With DFT (PBEsol), we obtain for orthorhombic CsRbAg4I6 [Amm2] (under uniaxial strain of +2.4% in the [010] direction) a volume per atom of 38 Å3/atom. In the lab, AlTaO4 (Pbcn) shows a volume of 10.06 Å³/atom (diffraction). With DFT (PBEsol), we obtain for alumotantite (AlTaO4) a volume per atom of 10 Å3/atom.